Simulation summary

formula; space group; case; functional; calculated energy band gap [eV]; experiment
Co2Al5; C2/m; -; LDA; 0.0; -
Nb2TaHfC4; C2/m, monoclinic; -1% biaxial strain in the (001) plane; PBE; 0.0; -
lead metastannate; Pm-3m, cubic; on the lattice of PbTiO3; HSE03; 3.9; unstrained PbSnO3 (Fd-3m): band gap 2.8 eV (powder, UV-vis diffuse reflectance)
Bi2Te2S; -; 2D sheet, +2% biaxial strain in its plane; PBE0@PBE; 1.9; -